Task: estimate the DFT-PBE result for TaNbRu2 (No. 123).
Answer: ΔH_f -0.27 eV per atom

Task: estimate the DFT-PBEsol result for rutile GeO2 (under 4 GPa).
Answer: bulk modulus K 252 GPa
When GeO2 (P42/mnm) at ambient pressure is measured, the bulk modulus is 259 GPa (single crystal, ultrasonics).

Q: What does DFT-PBEsol give for TaNbMoC2 (No. 160) (using the TaVMoC2 cell parameters)?
A: The D(E) averaged from about 0.2 eV below to about 0.2 eV above E_F is 0.443 states/eV per atom, the direction-averaged Drude plasma frequency is 6.017 eV, the ω_p (basal plane) is 5.591 eV, the c-axis Drude plasma frequency is 6.789 eV, the ρ_0λ averaged over transport directions is 8.466 10⁻¹⁶ Ω m² and the ρ_0λ within the basal plane is 9.269 10⁻¹⁶ Ω m².

Q: What does DFT-PBEsol give for Zr2CN (No. 123) ((1+1) SL)?
A: The density is 7.061 g cm⁻³, the mean nearest-neighbour (NN) spacing is 2.304 angstrom, the cell parameter a is 3.261 angstrom, the c is 4.609 angstrom, the average distance d_avg from C to the 6 nearest atoms is 2.306 angstrom and the average distance d_avg from N to the 6 nearest atoms is 2.306 angstrom.

Task: estimate the DFT-PBEsol result for K (Fm-3m).
Answer: D(E) averaged from about 0.2 eV below to about 0.2 eV above E_F 0.760 states/eV per atom, Fermi-surface average of v_F 8.116 10⁵ m/s, Voigt–Reuss–Hill shear modulus 1.32 GPa, VRH-averaged elastic modulus E 3.55 GPa, E − E_bcc 1.99 meV atom⁻¹ and Poisson's ratio (Voigt–Reuss–Hill average) 0.340
As measured, K (bcc, Im-3m) has a Poisson's ratio of 0.35 (298 K, annealed). As measured, K (phase not stated) has a shear modulus of 1.3 GPa (90 K, low reliability) and a Young's modulus of 3.53 GPa (83 K).

Task: estimate the rev-vdW-DF2 result for D022-TiGa3.
Answer: atomic volume 15.6 Å3/atom
As measured, TiGa3 (I4/mmm) has a volume of 15.75 Å³/atom (diffraction).

Task: estimate the SevenNet-0 (machine-learned potential) result for HfVB2 (No. 123).
Answer: Voigt–Reuss–Hill shear modulus 96.10 GPa, VRH-averaged elastic modulus E 249.7 GPa, elastic tensor component C11 341.7 GPa, elastic tensor component C12 216.6 GPa, elastic tensor component C13 59.60 GPa and elastic tensor component C33 509.9 GPa

Q: What does GW (G0W0@PBEsol) give for In2AlPAs2 (No. 119)?
A: The calculated band-gap energy is 1.29 eV.

Q: What does hybrid DFT (HSE06) give for hexagonal CdS?
A: The calculated E_g (direct) is 1.998 eV.
Experimentally, CdS (P63mc) has a band gap of 2.42 eV (hexagonal).

Task: estimate the DFT-PBEsol result for GaAlP2 (No. 115) (+1% (001) biaxial strain).
Answer: elastic tensor component C13 61.54 GPa, elastic tensor component C33 123.1 GPa, elastic tensor component C44 62.87 GPa, strain energy per atom 1.481 meV atom⁻¹, Poisson's ratio (Voigt–Reuss–Hill average) 0.253 and speed of sound (longitudinal, polycrystalline) 6.780 km s⁻¹

Task: estimate the DFT-PBEsol result for Hf2RuC (No. 194).
Answer: density 13.21 g cm⁻³, mean nearest-neighbour (NN) spacing 2.388 angstrom, cell parameter a 3.174 angstrom, c 13.55 angstrom and mean bond length between the Hf site and its 3 nearest neighbours 2.266 angstrom

Task: estimate the GLLB-SC result for LiNO3 (No. 167).
Answer: calculated E_g (direct) 5.812 eV

Task: estimate the r²SCAN+rVV10 result for Ag (No. 225).
Answer: D(E) averaged from about 0.2 eV below to about 0.2 eV above E_F 0.255 states/eV per atom and Fermi-surface average of v_F 14.79 10⁵ m/s

Q: What does DFT-PBEsol give for AlB2-type ScB2?
A: The elastic tensor component C13 is 76.39 GPa, the elastic tensor component C33 is 381.8 GPa, the elastic tensor component C44 is 195.2 GPa, the Poisson's ratio (Voigt–Reuss–Hill average) is 0.121, the speed of sound (longitudinal, polycrystalline) is 11.21 km s⁻¹ and the shear sound speed (polycrystalline) is 7.362 km s⁻¹.

Task: estimate the DFT-PBEsol result for C15 HfZn2 (-0.8% (001) biaxial strain).
Answer: electron-phonon resistivity at 300 K 69.1 uOhm cm

Q: What does GW (G0W0@PBE) give for 2H-SiC (P63mc) (+1.5% shear strain between [0001] and [11-20])?
A: The calculated band-gap energy is 3.10 eV.
As measured, unstrained SiC (2H, P63mc) has a band gap of 3.2 eV.

Q: What does DFT-PBEsol give for Al3PAs2 (P3m1) (+1% biaxial strain in the (10-10) plane)?
A: The calculated E_g (direct) is 1.938 eV.

Q: What does DFT-PBEsol give for MgGeN2 (No. 166) (+1.6% [0001] uniaxial strain, lateral dimensions fixed)?
A: The mean nearest-neighbour (NN) spacing is 2.088 angstrom, the minimum first-shell coordination distance d_min of N is 2.046 angstrom and the maximum first-shell bond length around nitrogen is 2.216 angstrom.

Q: What does PET-OMAD-S (machine-learned potential) give for In2AlP2Sb (No. 156)?
A: The Voigt–Reuss–Hill shear modulus is 24.22 GPa, the VRH-averaged elastic modulus E is 63.90 GPa, the elastic tensor component C11 is 91.36 GPa, the elastic tensor component C12 is 44.72 GPa, the elastic tensor component C13 is 35.53 GPa and the elastic tensor component C33 is 117.7 GPa.

Q: What does DFT-PBE give for YNiSb (F-43m)?
A: The atomic volume is 21.6 Å3/atom.
As measured, it has a volume of 20.96 Å³/atom (diffraction).

Task: estimate the WC result for Heusler YAu2In.
Answer: D(E) averaged from about 0.2 eV below to about 0.2 eV above E_F 0.413 states/eV per atom and Fermi-surface average of v_F 8.380 10⁵ m/s

Q: What does HSE06@PBE give for KZnAs (No. 194) (under uniaxial strain of +1% in the [0001] direction)?
A: The calculated band-gap energy is 1.18 eV.

Q: What does DFT-PBE give for CaAl2Ge2 (No. 164)?
A: The atomic volume is 22.0 Å3/atom.
In the lab, it shows a volume of 21.68 Å³/atom (293 K, diffraction).

Task: estimate the DFT-PBEsol result for V3CdN (No. 221) (using the Ni3CdN cell parameters).
Answer: D(E) averaged from about 0.2 eV below to about 0.2 eV above E_F 1.201 states/eV per atom, Voigt–Reuss–Hill shear modulus 106.3 GPa, VRH-averaged elastic modulus E 290.4 GPa, elastic tensor component C11 518.4 GPa, elastic tensor component C12 283.2 GPa and elastic tensor component C44 99.38 GPa

Q: What does GFN1-xTB (tight binding) give for zinc-blende SiGe ((001)-plane biaxial strain: +1%, cell clamped out of plane)?
A: The average electron effective mass is 0.32 mₑ.

Task: estimate the DFT (r2SCAN) result for CaCu5-type YCu5 (No. 191).
Answer: D(E) averaged from about 0.2 eV below to about 0.2 eV above E_F 0.518 states/eV per atom, direction-averaged Drude plasma frequency 6.041 eV, ω_p (basal plane) 4.900 eV, c-axis Drude plasma frequency 7.839 eV, ρ_0λ averaged over transport directions 9.673 10⁻¹⁶ Ω m² and ρ_0λ within the basal plane 13.49 10⁻¹⁶ Ω m²

Q: What does MACE-MPA-0 (machine-learned potential) give for Hf2CP (No. 166)?
A: The atomic volume is 15.0 Å3/atom.

Task: estimate the DFT-PBEsol result for CuAu-ordered GaInSb2 (No. 115).
Answer: density 5.628 g cm⁻³, mean nearest-neighbour (NN) spacing 2.707 angstrom, cell parameter a 4.468 angstrom, c 6.326 angstrom and mean bond length between the In site and its 4 nearest neighbours 2.801 angstrom

Q: What does PET-OMAD-S (machine-learned potential) give for Li2AuGa (No. 216) (remark: without LO-TO splitting)?
A: The highest-frequency Γ mode without LO–TO splitting is 399 1/cm.

Task: estimate the DFT-PBEsol result for BeHgS2 (No. 115).
Answer: bulk modulus K 76 GPa

Task: estimate the PET-OMAD-S (machine-learned potential) result for MgHgSeTe (No. 160).
Answer: atomic volume 30.5 Å3/atom

Q: What does DFT-PBE give for ScAuGe (P63mc) (at 10 GPa) (remark: doubtful)?
A: The D(E) averaged from about 0.2 eV below to about 0.2 eV above E_F is 0.186 states/eV per atom.